Computed values

## tetragonal Pb₂SSe (P4/mmm), uniaxial [001] strain of +3%
BLYP results
volume: 31.2 Å³ per atom

## trigonal Cu₂AlGaO₄ (P3̄m1)
DFT-PBEsol results
lowest optical phonon at the zone centre (negative if imaginary): 60.94 cm⁻¹

## KLaTiO4 (P4/nmm)
DFT-HSE06 results
calculated smallest direct gap: 4.263 eV
lab value: band gap 4.09 eV (powder)

## Na2ZnSiO4 (Pc), +2.4% biaxial strain in the (001) plane
DFT-r2SCAN results
remark: doubtful
hole mass (harmonic mean over directions): 4.516 m_e

## cubic perovskite KZnF₃, uniaxial [001] strain of -0.8%
DFT-PBE results
energy relative to the unstrained cell: 0.239 meV/atom
uniaxial stress, positive in tension: -0.732 GPa

## monoclinic Mg₁₀TlIn (C2)
LDA (VWN) results
calculated band gap: 0.00 eV

## rhombohedral BaPbTeSe (R3m), uniaxial [0001] strain of +0.5%
DFT-PBE results
volume: 36.6 Å³ per atom

## monoclinic Mn₂PBr (Cm), uniaxial [100] strain of -1%
HSEsol results
net magnetic moment: 0.00 μB per atom

## BC8 Ge, (110) in-plane biaxial strain of +3%
GFN1-xTB (tight binding) results
density of states within about 0.2 eV of the Fermi level: 0.196 states/eV per atom
energy relative to the unstrained cell: 13.84 meV/atom
mean in-plane stress, positive in tension: 3.013 GPa

## monoclinic Zn₂GaAl₃O₈ (Cm)
DFT (LDA) results
shortest distance from Ga to its first shell of neighbours: 1.799 Å
longest distance from Ga to its first shell of neighbours: 2.018 Å

## monoclinic Ga₅AlN₆ (Cm), (100) in-plane biaxial strain of +4.5%
LDA (VWN) results
calculated band gap: 1.31 eV

## 1T-SnSe2 (P-3m1)
DFT (LDA) results
volume: 24.7 Å³ per atom
lab value: volume 25.73 Å³/atom (diffraction)

## Sc3SnB (Pm-3m), at 6 GPa
DFT (LDA) results
volume: 17.8 Å³ per atom
lab value: Sc3SnB (Pm-3m) at ambient pressure: volume 19.10 Å³/atom (diffraction)

## α-quartz SiO2 (P3221), -1% uniaxial strain along [0001]
DFT-PBEsol results
energy relative to the unstrained cell: 0.503 meV/atom
uniaxial stress, positive in tension: -0.912 GPa

## LiIn2Ge2 (I41/amd)
WC results
formation energy: 0.03 eV per atom

## monoclinic Sc₆Se₂Te₇ (C2/m)
PET-OMat-S+D3(BJ) (machine-learned potential) results
shear modulus (Hill average): 21.49 GPa
Young's modulus (Hill average): 52.78 GPa
Poisson's ratio (Hill average): 0.228